With PBE, we obtain for the trigonal SnSiC₂ (11-20) surface [P3m1] (8.4 Å film) an avg. NN distance rNN of 1.953 Å, a height difference between the highest and lowest nuclei in the film of 7.635 Å and a separation of the closest pair of atoms of 1.771 Å. With optB88-vdW, we obtain for monoclinic NaLiTaNbO₆ [C2] a computed Eg of 3.74 eV. Calculations on orthorhombic Cd₂Zn₂SeS₃ [Fmm2] with Stillinger-Weber (force field) yield a G_VRH of 35.25 GPa, a Young's modulus E in the Hill approximation of 90.38 GPa, a maximum phonon frequency at Γ (simulation cell) of 436.3 1/cm, a formation energy referenced to the P-4m2 phases of CdZnS₂ and CdZnSe₂ of 6.557 meV per atom, a νH of 0.282 and a longitudinal sound speed in the polycrystalline material of 4.922 km s⁻¹. With PBEsol, we obtain for monoclinic AsPNb₂O₈ [Pc] (remark: doubtful) an electron band mass of 0.90 m_0. Calculations on the (001) surface of CoCu3 [Cmcm] (3.5 Å film) with PBE yield a DOS within ~0.2 eV of EF of 1.085 states/eV per atom, an electron spin polarization in an energy window around EF of -68.66 % and a highest spin moment of any atom of 1.697 μ_B. Calculations on monoclinic In₂GaAs₂Sb [Cm] with PBEsol yield a G_VRH of 27.51 GPa, a Young's modulus E in the Hill approximation of 70.50 GPa, a νH of 0.281, a theoretical Vickers hardness (Hv, empirical model) of 4.154 GPa, a longitudinal sound speed in the polycrystalline material of 4.021 km s⁻¹ and a transverse acoustic velocity vT in polycrystalline form of 2.217 km s⁻¹. Calculations on the (11-20) surface of NiPt [P-6m2] (8.2 Å film) with vdW-DF-cx yield a net magnetic moment μ of 0.56 Bohr magnetons per atom. Calculations on the rhombohedral Si₂CGe (11-20) surface [R3m] (8.4 Å film) with RPBE (remark: doubtful: the cells may differ in a second way, such as a distortion that only some of them made, so their differences needn't come from the stated change) yield a N(EF) of 0.324 states/eV per atom. Calculations on the monoclinic AuSe (010) surface [C2/m] (7.5 Å film) with PET-OMAD-S (machine-learned potential) yield a surface formation energy of 0.88 J m⁻². Calculations on the (110) surface of CaMgGe [F-43m] (14.4 Å film) with PBE yield a computed Eg^dir of 0.707 eV. Experimentally, VSe2 (P-3m1) has a work function of 5 eV (film, 1 layer, 300 K, synchrotron photoemission). Calculations on a two-dimensional crystal of trigonal VSe₂ [P-3m1] (4 layers) with PBE (remark: not the ground state; doubtful) yield a work function φ of 4.95 eV. Measurements on SmCd (Pm-3m) find a saturation moment per atom of 0.025 μB (polycrystal, 77 K, magnetization). With PBEsol, we obtain for cubic SmCd [Pm-3m] a net magnetic moment μ of 3.12 Bohr magnetons per atom.